When Ge₄Se₃S (Cmc2₁) is calculated with r2SCAN, the average electron effective mass is 0.23 m_e.
When TaNb₃S₈ (R3m) is calculated with GFN1-xTB (tight binding) (remark: without LO-TO splitting), the maximum zone-center phonon frequency (no LO-TO splitting) is 349 cm-1.
When ZrTiS₄ (P4̄m2) is calculated with WC, the atomic volume is 18.9 Å3/atom.
When BaSr₂Ti₃O₉ (Cmmm) ((001) in-plane biaxial strain of +1%) is calculated with MACE-MPA-0 (machine-learned potential), the ΔE vs. the undeformed cell is 2.533 meV/atom and the mean in-plane normal stress in the tension-positive convention is 3.173 GPa.
When ScInGa₂O₆ (R3) is calculated with PBEsol, the calculated band gap is 2.77 eV.
When L11 CuPt (R3̄m) is calculated with r2SCAN, the atomic volume is 13.6 Å3/atom.
We ran PET-MAD-S 1.6 (machine-learned potential) on Zr₃NbN₄ (Cmmm) (under +3.38% shear between [001] and [010]) and found that its ΔE vs. the undeformed cell is 3.127 meV/atom and its τ_shear is 2.505 GPa.
When GeSi2O6 (C2) (-3% uniaxial strain along [100]) is calculated with PBE, the a is 8.538 Å, the length of lattice vector b is 5.024 Å, the unit cell dimension c is 5.623 Å, the density is 3.096 g cm⁻³, the mean nearest-neighbour distance is 1.655 Å and the minimum distance from O to its nearest neighbors is 1.638 Å.
We ran MACE-MPA-0 (machine-learned potential) on Ga₂AlN₂P (P3m1) and found that its C44 is 52.50 GPa, its Hill-averaged Poisson ratio is 0.275, its HV (empirical estimate) is 8.538 GPa, its polycrystalline longitudinal sound velocity is 6.369 km s⁻¹, its transverse wave speed cT in a polycrystalline solid is 3.549 km s⁻¹ and its Debye temperature from elastic constants is 489.4 K.
We ran PET-OMat-S (machine-learned potential) on Cd₂ZnS₂Se (Imm2) and found that its formation energy from the elements is -0.68 eV atom⁻¹.
We ran PBE on WMoO₆ (Pmm2) (remark: without LO-TO splitting) and found that its maximum zone-center phonon frequency (no LO-TO splitting) is 935 cm-1.
When Ti₂NBr (P6̄m2) is calculated with PET-OMat-S (machine-learned potential), the atomic volume is 13.7 Å3/atom.
When BaCaTi₂O₆ (P4mm) is calculated with RPBE (remark: doubtful), the average electron effective mass is 0.72 m_e.
We ran r2SCAN on ThPtPb (P6̄2m) and found that its atomic volume is 24.6 Å3/atom.
We ran rVV10 on alpha-cristobalite SiO2 (P41212) and found that its atomic volume is 13.9 Å3/atom. Measurements on it find a volume of 14.36 Å³/atom (301 K, diffraction).
We ran LDA+U on Ca₃SnTi₂O₉ (Cmmm) (using the Pb₃SnTi₂O₉ cell parameters) and found that its calculated minimum direct band gap is 2.945 eV.